With r2SCAN meta-GGA, we obtain for the (12-32) Be6Ni12Ba surface (space group R-3m) (no spin) (remark: perhaps lowered by a distortion) a surface energy of 1.94 J/m².

With r2SCAN meta-GGA, we obtain for the (111) Al2PtLi surface (space group Fm-3m) a work function of 3.35 eV.

With r2SCAN meta-GGA, we obtain for a H interstitial (H_i) in Al5CuNd3 (space group P-3m1) (remark: 4f moments left out) a binding energy of one added H atom of 0.05 eV, a volume that one added H atom takes up of 3.9 Å³ and a change of the cell's net moment with one H atom added of 0.00 μB.

With PBEsol ΔSCF, scaled to measurement, we obtain for Sr2P2O7 (space group C2/c) an energy of Ce³⁺'s lowest 4f-5d absorption of 3.79 eV and an energy of Ce³⁺'s 5d-4f emission of 3.45 eV.

With HSE06, with the vacuum from r2SCAN+rVV10, we obtain for the (100) AlTlSi2As4 surface (space group Ima2) an ionisation energy by HSE06 of 4.57 eV and an electron affinity by HSE06 at the most stable face of 3.20 eV.

Calculations on Cs2CaI4 (space group I4/mmm) with r2SCAN+rVV10 yield a density of 3.87 g/cm³, an energy above competing phases of 28 meV/atom and a cohesive energy of 3.18 eV/atom.

Calculations on Ag3SBr (space group R-3c) with HSE06 hybrid DFT yield a computed least direct gap of 1.70 eV.

Experiment gives TaSmO4 (C2/c) a density of 8.55 g/cm³ (X-ray diffraction). With r2SCAN meta-GGA, we obtain for TaSmO4 (space group C2/c) a density of 8.51 g/cm³ and an energy above competing phases of -65 meV/atom.